First-principles data

Task: estimate the r²SCAN result for CsZnVO₄ in Pna2₁.
Answer: net magnetization 0.00 Bohr magnetons per atom

Task: estimate the PW91 result for L10 FePt in P4/mmm.
Answer: net magnetization 1.60 Bohr magnetons per atom
Measurements on FePt (P4/mmm) find a net moment of 1.7 μB/atom.

Q: What does GGA-PBE give for NiFe in C2/m (+0.75% biaxial strain parallel to (100))?
A: The net magnetization is 1.64 Bohr magnetons per atom.
In experiments on unstrained Fe0.5Ni0.5 (alloy, Fm-3m), the saturation moment per atom is 1.69 μB (experimental value quoted from Swartzendruber et al.).

Task: estimate the r²SCAN result for Ni₂V₃SbO₈ in C2.
Answer: net magnetization 0.00 Bohr magnetons per atom

Q: What does PBE+U give for CsMnI₃ in P6₃/mmc (-2.4% biaxial strain parallel to (0001))?
A: The net magnetization is 0.00 Bohr magnetons per atom.

Q: What does r²SCAN give for a sheet of VS2?
A: The net magnetization is 0.33 Bohr magnetons per atom.

Task: estimate the r²SCAN result for Fe₂CrO₄ in Imma.
Answer: net magnetization 0.47 Bohr magnetons per atom
When Fe2CrO4 (spinel, Fd-3m) is measured, the saturation moment per atom is 0.343 μB.

Q: What does GGA-PBE give for RbMnTe₂ in I4̄m2 (-1.5% biaxial strain parallel to (001))?
A: The net magnetization is 1.00 Bohr magnetons per atom.

Task: estimate the LDA result for HfZrVTe₆ in P3m1 (uniaxial strain ∥ [11̄00]: +3%).
Answer: net magnetization 0.13 Bohr magnetons per atom

Q: What does r²SCAN give for Ce2CoZrO6 in Fm-3m?
A: The net magnetization is 0.53 Bohr magnetons per atom.

Q: What does LDA give for NbCrN₂ in P3m1?
A: The net magnetization is 0.32 Bohr magnetons per atom.

Q: What does GGA-PBEsol give for zinc-blende FeO (remark: not the ground state)?
A: The net magnetization is 1.97 Bohr magnetons per atom.